Computed values

With GGA-PBE, we obtain for K3O(NO2) (I4cm) a V/N of 20 A^3/atom. In the lab, K3O(NO2) (I4cm) shows a volume of 19.74 Å³/atom (diffraction).